Computed values

| compound | symmetry | system | functional | result | experiment |
|---|---|---|---|---|---|
| Re₂Fe₃Si (rhenium iron silicide) | P6₃/mmc, #194 | - | r2SCAN | compression modulus 252 GPa | - |
| BaMnAgSb₂ (barium manganese silver antimonide) | I-4m2, #119 | - | PBE | maximum on-site magnetic moment 3.86 μB; spontaneous magnetization 0.34 T; unsigned degree of spin polarisation at E_F 92 %; energy by which FM order is favored over the best competing order 62 meV per magnetic atom | - |
| ScHfTe₂ (scandium hafnium telluride) | P6₃/mmc, #194 | - | r2SCAN | modulus of rigidity 57 GPa; E-modulus 140 GPa | - |
| Heusler Ru2MnSi | Fm-3m | - | PBE | atomic volume 12.9 A^3/atom | - |
| PbBiU₄N₄ (lead bismuth uranium nitride) | P4/mmm, #123 | - | r2SCAN+rVV10 | density 12.30 g cm⁻³; decomposition energy (negative if stable) -23 meV atom⁻¹; cohesive energy E_c 6.24 eV per atom; Fermi-level density of states 0.66 per eV per atom | - |
| MnO | P63/mmc | - | r2SCAN+U | density 5.36 g cm⁻³; decomposition energy (negative if stable) 23 meV atom⁻¹ | MnO (manganosite, Fm-3m): density 5.44 g/cm³ |
| Pr₂SiO₄(CN₂) | P-1, #2 | - | r2SCAN | formation energy from the elements -2.55 eV per atom | - |
| Cs₂Tl₇F₉ (cesium thallium fluoride) | P3, #143 | - | r2SCAN | magnetic moment per atom 0.00 μB per atom | - |
| ErTmN₂ (erbium thulium nitride) | R-3m, #166 | - | r2SCAN+rVV10 | formation energy from the elements -2.17 eV per atom | - |
| TlHg₂SbTe₄ | P-3m1, #164 | - | r2SCAN+rVV10 | atomic volume 34.2 A^3/atom | - |
| Na2Tl3Te3 | I-42m | - | r2SCAN | formation energy from the elements -0.57 eV per atom | - |
| Na₆NiCl₈ (sodium nickel chloride) | Fm-3m, #225 | - | r2SCAN+U | maximum on-site magnetic moment 1.70 μB; spontaneous magnetization 0.00 T; energy by which FM order is favored over the best competing order -1 meV per magnetic atom | - |
| KBaRuO₄ (potassium barium ruthenium oxide) | P4/nmm, #129 | - | r2SCAN+rVV10 | maximum on-site magnetic moment 1.26 μB; spontaneous magnetization 0.00 T; energy by which FM order is favored over the best competing order -84 meV per magnetic atom | - |
| Mn3Sb2S6 | C2 | transition: Néel | r2SCAN+rVV10 fit to orders | Curie–Weiss temperature Θ_CW from exchange parameters fitted to magnetic orderings -1064 K | - |
| CoRuP (cobalt ruthenium phosphide) | Pnma, #62 | - | LDA | atomic volume 11.0 A^3/atom | - |
| Rh₂IrO₆ (rhodium iridium oxide) | P2₁/c, #14 | - | r2SCAN | formation energy from the elements -0.97 eV per atom | - |
| ordered Mg₀.₈Cd₀.₂S | I4/m, #87 | - | r2SCAN+rVV10 | magnetic moment per atom 0.00 μB per atom | - |
| intermetallic BaMgAg | Pnma, #62 | - | PBE | formation energy from the elements -0.23 eV per atom | - |
| CoF₂·2H₂O | C2/m, #12 | - | r2SCAN+rVV10 | maximum on-site magnetic moment 2.58 μB; spontaneous magnetization 0.00 T; energy by which FM order is favored over the best competing order -2 meV per magnetic atom | - |
| KCrO2 | R-3m | - | r2SCAN | magnetic moment per atom 0.00 μB per atom | - |
| intermetallic Mn₃Rh | I4/mmm, #139 | - | r2SCAN | formation energy from the elements -0.32 eV per atom | - |
| Fe₂TaTe₄ (iron tantalum telluride) | P-42m, #111 | - | r2SCAN | atomic volume 31.7 A^3/atom | - |
| CeGa2 | Fd-3m | - | PBE | maximum on-site magnetic moment 0.79 μB; spontaneous magnetization 0.18 T; unsigned degree of spin polarisation at E_F 69 %; energy by which FM order is favored over the best competing order 12 meV per magnetic atom | CeGa2 (P6/mmm): saturation moment per atom 0.4667 μB |
| RaLaMn₂O₅ (radium lanthanum manganese oxide) | Pmc2₁, #26 | - | r2SCAN | maximum on-site magnetic moment 3.62 μB; spontaneous magnetization 0.00 T; energy by which FM order is favored over the best competing order -87 meV per magnetic atom | - |
| AgNiMoF₆ (silver nickel molybdenum fluoride) | R3, #146 | - | r2SCAN+U | atomic volume 13.9 A^3/atom | - |
| intermetallic FeCoIr₂ | Pmm2, #25 | transition: Néel | r2SCAN linear response, Monte Carlo | linear-response Néel temperature T_N 1176 K | - |
| PaBeGe (protactinium beryllium germanide) | P6₃/mmc, #194 | - | PBEsol | atomic volume 17.3 A^3/atom | - |
| VSiF₆ | Fm-3m, #225 | - | r2SCAN | density 3.02 g cm⁻³; decomposition energy (negative if stable) 25 meV atom⁻¹; cohesive energy E_c 5.10 eV per atom | - |
| LiYZr₇O₁₆ (lithium yttrium zirconium oxide) | F-43m, #216 | - | HSE06 | density 6.01 g cm⁻³; decomposition energy (negative if stable) 108 meV atom⁻¹ | - |
| Ni₂PdO₃ (nickel palladium oxide) | P-3m1, #164 | - | r2SCAN+U+rVV10 | formation energy from the elements -0.86 eV per atom | - |
| ordered Zr₀.₅Ti₀.₅C | R-3m, #166 | - | r2SCAN | formation energy from the elements -0.93 eV per atom | - |
| Ni₂MnNbO₆ (nickel manganese niobium oxide) | P1, #1 | - | r2SCAN | atomic volume 10.4 A^3/atom | - |